Calculated properties

We ran rVV10 on C2H6Cl5TaTe (Cmc21, No. 36) (under 4 GPa) and found that its atomic volume is 14.8 Å³ per atom. In the lab, C2H6Cl5TaTe (Cmc21) at ambient pressure shows a volume of 17.25 Å³/atom (100 K, diffraction).
We ran PET-OMAD-S (machine-learned potential) on Ag5Mg3 (C2/m, No. 12) and found that its atomic volume is 17.3 Å³ per atom.
When Ag2Cu5 (C2/c, No. 15) is calculated with SevenNet-l3i5 (machine-learned potential), the atomic volume is 13.6 Å³ per atom.
When SbGaO3 (Cm, No. 8) is calculated with HSE, the atomic volume is 13.2 Å³ per atom.
When Ti2TaC (P63/mmc, No. 194) (under 10 GPa) is calculated with HSE, the atomic volume is 13.5 Å³ per atom.
When MgLa2SiS6 (R-3, No. 148) is calculated with SevenNet-0 (machine-learned potential), the atomic volume is 21.3 Å³ per atom.
We ran GGA-PBEsol on NdAlSi2 (P-3m1, No. 164) and found that its atomic volume is 20.0 Å³ per atom.
When Mo2IrCu2Pt3 (Pmm2, No. 25) is calculated with GGA-PBEsol, the atomic volume is 14.1 Å³ per atom.
We ran r²SCAN on La3CuHfSe7 (P63, No. 173) and found that its atomic volume is 26.9 Å³ per atom.
We ran GGA-PBEsol on TaCu2Al5 (I4/mmm, No. 139) (under 6 GPa) and found that its atomic volume is 13.7 Å³ per atom.
When SbGa3P2As2 (R3m, No. 160) is calculated with PET-OMAD-S (machine-learned potential), the atomic volume is 23.4 Å³ per atom.
When Ti4SnSiC2 (P-6m2, No. 187) is calculated with r²SCAN+SOC, the atomic volume is 13.9 Å³ per atom.
We ran GGA-PBEsol on SrNbNO2 (Ima2) (at 15 GPa) and found that its atomic volume is 12.2 Å³ per atom.
We ran r²SCAN+D3(BJ) on Zr2V2SSe7 (P3m1, No. 156) and found that its atomic volume is 22.6 Å³ per atom.
We ran GGA-PBEsol on V2Ir (I4/mmm, No. 139) and found that its atomic volume is 13.2 Å³ per atom.
When AgAuNiSn (P3m1) (at 2.5 GPa) is calculated with HSEsol, the atomic volume is 16.6 Å³ per atom.
When Ga4Al4Te3SeS4 (P3m1, No. 156) (uniaxially strained by -4.5% along [11-20]) is calculated with HSE06+D3, the atomic volume is 25.2 Å³ per atom.
We ran CHGNet 0.3.0 (machine-learned potential) on CoNi5Cu4 (P4/mmm, No. 123) (uniaxially strained by -2.4% along [100]) and found that its atomic volume is 11.1 Å³ per atom.
We ran MACE-MPA-0 (machine-learned potential) on Ta2Ru (P-3m1, No. 164) and found that its atomic volume is 16.6 Å³ per atom.
When Mg2Cd3ZnS6 (P2/m, No. 10) is calculated with r²SCAN, the atomic volume is 19.3 Å³ per atom.
We ran MACE-MPA-0 (machine-learned potential) on rhombohedral CoLa2MnO6 and found that its atomic volume is 12.3 Å³ per atom.
We ran r²SCAN on Ca4HgPb2 (R-3m, No. 166) and found that its atomic volume is 32.1 Å³ per atom.
When Ti2MoPd (P4/mmm) is calculated with EAM (force field), the atomic volume is 16.7 Å³ per atom.
When Bi2GeO5 (Cmc21, No. 36) (uniaxially strained by -3.6% along [010]) is calculated with MACE-MPA-0 (machine-learned potential), the atomic volume is 15.0 Å³ per atom. As measured, unstrained Bi2GeO5 (Cmc21) has a volume of 14.46 Å³/atom (diffraction).